Formula  Space group  Case  measured  Method  Calculated band-gap energy [eV]
hexagonal Na3P  P63/mmc  +2% biaxial strain in the (0001) plane  -  HSE06@PBE  1.07
TaV3 intermetallic  Fm-3m, no. 225  -  -  PBEsol  0.00
SrSn3Te4  Pm-3m  -  -  r2SCAN  0.36
Ge5Si  P3m1  +0.75% biaxial strain in the (11-20) plane  -  PBE0  1.53
dilithium cyanamide (Li2CN2)  I4/mmm, no. 139  -1% uniaxial strain along [001]  -  GW (G0W0 from PBEsol)  5.92
rhombohedral Sb  R-3m  +1% uniaxial strain along [1-100], other dimensions held  unstrained Sb (amorphous): band gap 0.1 eV  LDA (VWN)  0.00
rock-salt CaSe  Fm-3m  +2% biaxial strain in the (001) plane  unstrained CaSe (Fm-3m): band gap 3.85 eV  GW (G0W0 from PBEsol)  3.61
blue gold (AuIn2)  -  at 2 GPa  AuIn2 (Fm-3m) at ambient pressure: band gap 0 eV (a metal, no gap)  LAK  0.00
dilithium oxide (Li2O)  Fm-3m, no. 225  -  band gap 8.0 eV (single crystal)  LDA  4.96
lithium niobite (LiNbO2)  P6_3/mmc, no. 194  at 8 GPa  -  PBEsol  1.70
yttrium scandium aluminum nitride YScAl2N4  P4mm, no. 99  -  -  GW (G0W0 from PBE)  1.02
AlBAs2  P-4m2  at 6 GPa  -  GW (G0W0 from PBE)  1.07
B2NP  Amm2, no. 38  -  -  r2SCAN+rVV10  0.49
titanium palladium silicide TiPdSi  F-43m, no. 216  -  -  AM05  0.83
strontium (Sr)  Fm-3m, no. 225  -  band gap 0 eV (a metal, no gap)  HSE03  0.00
Al3InP4  P-43m  -  -  GW (G0W0 from PBEsol)  2.26